First-principles data

When Sn<sub>2</sub>V (space group No. 181) (+1.2% uniaxial strain along [0001]) is calculated with PBEsol, the net spin moment is 0.18 μ_B/atom.

When WVS4 (space group P-3m1) (-2% biaxial strain in the (0001) plane) is calculated with PBE+D3(BJ), the ε<sub>zz</sub> (z normal to the (0001) plane) is 0.757 %.

When GeZnO<sub>2</sub> (space group No. 115) is calculated with PBE, the volume is 14.5 Å3/atom.

We ran revPBE on 4H-SiC (-0.8% biaxial strain in the (0001) plane) and found that its volume is 10.5 Å3/atom. Measurements on unstrained SiC (27-layer polytype, R3m) find a volume of 10.34 Å³/atom (diffraction).

We ran PET-OMat-S (machine-learned potential) on Cd<sub>3</sub>Be<sub>2</sub>S<sub>4</sub>Te (space group No. 119) (remark: without LO-TO splitting) and found that its highest optical phonon frequency at Γ is 517 cm⁻¹.

We ran PBE on Ta2Se5 (space group I4/mmm) and found that its formation energy from the elements is -0.27 eV per atom.

When cubic RuSrO<sub>3</sub> is calculated with PBE+U (remark: not the ground state), the theoretical band gap is 0.00 eV. Experimentally, RuSrO3 (Pnma) has a band gap of 0 eV (a metal, no gap).

When Ir<sub>3</sub>LaGe<sub>2</sub> (space group No. 191) (-1.5% uniaxial strain along [1-100]) is calculated with PBEsol, the DOS near E<sub>F</sub> (about ±0.2 eV) is 0.360 states/eV per atom, the energy relative to the unstrained structure is 3.597 meV/atom and the applied uniaxial stress (σ > 0 for tension) is -4.360 GPa.

We ran PBE+U on Bi2FeAlO6 (space group C2/m) (at 2 GPa) (remark: doubtful: the result may owe much to the strain of another method's geometry) and found that its theoretical band gap is 0.00 eV.

When SnSiO4 (space group C2221) is calculated with MACE-MPA-0+D3(BJ) (machine-learned potential), the B<sub>0</sub> is 9 GPa.

When GeSi<sub>5</sub>N<sub>8</sub> (space group No. 82) (+1.6% biaxial strain in the (001) plane, other dimensions held) is calculated with PBEsol, the mean nearest-neighbour distance is 1.768 Å, the min. Si–1NN distance is 1.751 Å and the longest Si–neighbour distance in the first coordination sphere is 1.780 Å.

When Zr<sub>2</sub>HfGeO<sub>8</sub> (space group No. 115) is calculated with HSE06@PBE, the theoretical E<sub>g</sub> (direct) is 2.265 eV.

When Ga<sub>4</sub>InSb<sub>5</sub> (space group No. 160) (+2% biaxial strain in the (0001) plane) is calculated with PBEsol, the unit-cell edge length c is 53.11 Å, the theoretical density is 5.437 g cm⁻³, the mean nearest-neighbour distance is 2.671 Å, the min. Ga–1NN distance is 2.648 Å, the longest Ga–neighbour distance in the first coordination sphere is 2.706 Å and the ε<sub>zz</sub> (z normal to the (0001) plane) is -1.125 %.

We ran PBEsol on NiPdPtFe<sub>9</sub> (space group No. 38) (-3% biaxial strain in the (100) plane) and found that its longest Fe–neighbour distance in the first coordination sphere is 2.641 Å and its ε<sub>zz</sub> (z normal to the (100) plane) is 4.704 %.

We ran PBEsol on rock-salt ZrC (space group Fm-3m) and found that its theoretical density is 6.738 g cm⁻³, its mean nearest-neighbour distance is 2.334 Å, its lattice parameter a is 4.669 Å and its average distance from the Zr site to its 6 nearest neighbors is 2.334 Å. Measurements on ZrC (Fm-3m) find a density of 6.59 g/cm³ (B1 (NaCl)) and a = 4.67 Å (face-centred cubic).

When rock-salt VO (space group No. 225) (-1.5% biaxial strain in the (110) plane) is calculated with LDA, the DOS near E<sub>F</sub> (about ±0.4 eV) is 0.816 states/eV per atom and the max. atomic spin moment m<sub>s</sub> is 1.365 μB.